DFT results

InGa5As6 (P31m, No. 157) by PBEsol -> atomic volume 23.5 Å³/atom
HfCrFe2 (P4/mmm, No. 123) by PET-MAD-S 1.6 (machine-learned potential) -> atomic volume 13.0 Å³/atom
MoV4C5 (R-3m, No. 166), under 8 GPa by GFN1-xTB (tight binding) -> atomic volume 8.7 Å³/atom
Sr3LaSi8 (R32, No. 155) by r2SCAN -> atomic volume 23.1 Å³/atom
NdPdBi (F-43m, No. 216) by PBE (remark: not the ground state) -> atomic volume 27.2 Å³/atom
SnSi2Ge3 (P3m1, No. 156), -1% axial strain in the [0001] direction by r2SCAN -> atomic volume 23.5 Å³/atom
Sc3AlN4 (Pm, No. 6) by PBE -> atomic volume 12.8 Å³/atom
KCNTe (Pbcm, No. 57) by PBEsol -> atomic volume 24.9 Å³/atom
WC-type NbN by revTPSS -> atomic volume 11.0 Å³/atom [experiment: volume 10.44 Å³/atom (diffraction)]
CuInI4 (R-3m, No. 166) by PBEsol -> atomic volume 33.4 Å³/atom
beta-LiAg (Pm-3m, No. 221) by PBE -> atomic volume 16.1 Å³/atom [experiment: volume 15.90 Å³/atom (diffraction)]
B2 NaCl by PW91 -> atomic volume 21.1 Å³/atom [experiment: NaCl (Fm-3m): volume 21.99 Å³/atom (293 K, diffraction)]
Mn2Co2N (P4/mmm, No. 123), (110)-plane biaxial strain: +2% by PBEsol -> atomic volume 10.4 Å³/atom
Na2MnCl4 (Pbam, No. 55), -3% axial strain in the [001] direction by PBE -> atomic volume 22.9 Å³/atom [experiment: unstrained Na2MnCl4 (Pbam): volume 22.66 Å³/atom (diffraction)]
ZrMoS3Te (P3m1, No. 156) by LDA -> atomic volume 20.0 Å³/atom
Ti2TaNb2N5 (C2/m, No. 12), (010)-plane biaxial strain: +2% by PBEsol -> atomic volume 10.3 Å³/atom
Cd6Se5Te (Cm), +1.6% biaxial strain in the (100) plane by PET-MAD-S 1.6 (machine-learned potential) -> atomic volume 30.3 Å³/atom
GeSi3 (C2, No. 5), (001)-plane biaxial strain: -4.5% by PBE -> atomic volume 21.1 Å³/atom
CoAuSn8 (C222, No. 21) by PBEsol -> atomic volume 23.6 Å³/atom
Ni2MnIn (P4/mmm, No. 123) by PBE -> atomic volume 14.0 Å³/atom [experiment: Ni2MnIn (Fm-3m): volume 13.96 Å³/atom (diffraction)]
Mn3Fe3GaSi (R3m, No. 160), +0.5% axial strain in the [0001] direction by PBE (remark: doubtful) -> atomic volume 11.7 Å³/atom
Ga4AlP5 (R3m, No. 160), (0001)-plane biaxial strain: -1.5% by LDA -> atomic volume 19.3 Å³/atom
Sn2GeSi (P3m1, No. 156), +2% axial strain in the [0001] direction by PET-OMAD-S (machine-learned potential) -> atomic volume 27.8 Å³/atom
In2AlSb3 (I-4m2, No. 119) by PET-OMat-S (machine-learned potential) -> atomic volume 34.3 Å³/atom